DFT results

When CaCo2O4 (space group Cmcm) (-0.75% biaxial strain in the (001) plane) is calculated with MACE-MPA-0 (machine-learned potential), the mean atomic volume is 10.5 Å3/atom. We ran DFT (r2SCAN) on a sheet of MoNbTe4 (on the lattice of MoReTe4) and found that its N(E) within ~0.2 eV of E_F is 0.727 states/eV per atom. We ran DFT-PBEsol on TiMoAl₆ (space group P4/mmm) and found that its ρ is 4.209 g/cc, its mean distance to the closest neighbouring atom is 2.677 Å, its lattice constant a is 3.785 Å, its unit-cell parameter c is 8.417 Å and its average Mo-site bond length (12 nearest neighbors) is 2.785 Å. We ran DFT-PBE on an isolated sheet of Bi₂Te₂Se and found that its electron affinity χ is 4.60 eV. When gamma-silver iodide (zinc-blende starting geometry) is calculated with DFT-PBEsol (remark: doubtful), the static dielectric constant is 7.2. Measurements on it find a static permittivity of 10 (sphalerite). We ran DFT (r2SCAN) on Ta2MoCo9 (space group R-3m) (+1.6% uniaxial strain along [0001]) and found that its N(E) within ~0.4 eV of E_F is 0.843 states/eV per atom. When SrNi₆B₄ (space group P3̄m1) is calculated with DFT-PBE, the largest single-site spin moment (m_max) is 0.000 μB. We ran DFT (LDA) on SrCd2As2 (space group P-3m1) and found that its mean atomic volume is 23.9 Å3/atom. When cesium selenide (space group P6₃/mmc) (at 1 GPa) is calculated with GW (G0W0@PBEsol), the computed E_g is 3.39 eV. When Sn₃S₄Se₂ (space group Cm) (-2.25% biaxial strain parallel to (001)) is calculated with r2SCAN+D3(BJ), the mean atomic volume is 23.4 Å3/atom. When cadmium ferrite (space group I4₁/amd) (-1% biaxial strain parallel to (001)) is calculated with DFT-PBE, the magnetic moment is 0.00 μB/atom. We ran DFT (r2SCAN) on a sheet of PtZrTiS6 (+1.5% biaxial strain in its plane) and found that its CBM effective mass is 1.07 m_0. We ran DFT-PBE on ordered In₀.₅Al₀.₅P (space group R3m) (in the unit cell of GaAlP₂) and found that its computed E_g is 1.11 eV. In experiments on In0.5Al0.5P (alloy, F-43m), the smallest direct gap is 2.69 eV (film, 5 K). We ran PET-OMAD-S (machine-learned potential) on Al₅InN₆ (space group P31m) ((0001) in-plane biaxial strain of +3%, no out-of-plane cell relaxation) (remark: without LO-TO splitting) and found that its highest phonon wavenumber at q = 0 (without LO–TO splitting) is 690 1/cm. When HfOSe (space group F-43m) is calculated with HSE03, the computed E_g is 1.75 eV. We ran PET-OMat-S (machine-learned potential) on an isolated sheet of ordered SnSe₀.₅S₁.₅ (+1.5% equibiaxial in-plane strain) and found that its minimum optical phonon frequency ω_min at the Γ point (imaginary modes negative) is 63.99 1/cm.